{"compound": "ZnCd3TeSe2S", "space_group": "Cm", "method": "PET-OMAD-S (machine-learned potential)", "isotropic shear modulus μ (Hill approximation) [GPa]": 17.16, "Young's modulus (Voigt–Reuss–Hill average) [GPa]": 46.42, "max. Γ phonon freq. (computed cell) [cm^-1]": 262.3, "Zn4TeSe2S–Cd4TeSe2S mixing energy (P-42m endmembers as reference) [meV per atom]": 6.707, "ν (Hill average)": 0.352, "aggregate compressional wave velocity V_P [km s⁻¹]": 3.696}
{"compound": "SnGe2Te3(010) surface", "space_group": "Cm", "system": "thickness t = 4.3 Å", "method": "DFT-PBE", "valence band maximum below the vacuum level [eV]": 4.6}
{"compound": "Mg2Ti3O8(100) surface", "space_group": "C2/m", "system": "thickness t = 9.7 Å", "method": "PBE+U", "remark": "doubtful: it includes the strain energy of another functional's geometry", "E_surf [J m-2]": 0.9}
{"compound": "IrCo4(100) surface", "space_group": "C2/m", "system": "thickness t = 10.9 Å", "method": "DFT-PBE", "E_surf [J m-2]": 2.2}
{"compound": "CaCoNiAs2(100) surface", "space_group": "I-4m2", "system": "thickness t = 4.0 Å", "method": "MACE-MPA-0 (machine-learned potential)", "E_surf [J m-2]": 0.8}
{"compound": "SrCaGe(001) surface", "space_group": "Pnma", "system": "thickness t = 4.6 Å", "method": "DFT-PBE", "E_surf [J m-2]": 0.5}
{"compound": "CdBe4S3Se2(11-20) surface", "space_group": "R3m", "system": "thickness t = 5.4 Å", "method": "PET-OMAD-S (machine-learned potential)", "E_surf [J m-2]": 0.5}
{"compound": "MoReS4", "space_group": "Cm", "system": "two-dimensional (2D) nanosheet, layer count 1", "method": "optB88-vdW", "heat of formation [eV per atom]": -0.7}
{"compound": "InGa2Al3N6", "space_group": "P3m1", "system": "neutral hydrogen interstitial (H_{i}), 36-atom host supercell", "method": "DFT-PBEsol", "calculated widest gap in the density of states around E_F [eV]": 0.720, "calculated energy gap between occupied and unoccupied states [eV]": 0.000}
{"compound": "Al4P2AsSb", "space_group": "P1", "system": "neutral phosphorus-site vacancy (V_{P}) (site 2 of 2), 32-atom host supercell", "method": "DFT-PBE", "average outward displacement of the defect's nearest neighbors [Å]": -0.132, "displacement d_max of the most displaced host atom [Å]": 0.852}
{"compound": "hcp aluminium", "space_group": "P63/mmc", "measured": "Al (Fm-3m): volume 16.41 Å³/atom (diffraction)", "method": "EAM (force field)", "volume [Å³/atom]": 17}
{"compound": "Re2AlB2", "space_group": "Cmmm", "method": "PET-MAD-S 1.6 (machine-learned potential)", "isotropic shear modulus μ (Hill approximation) [GPa]": 153.8, "Young's modulus (Voigt–Reuss–Hill average) [GPa]": 397.4}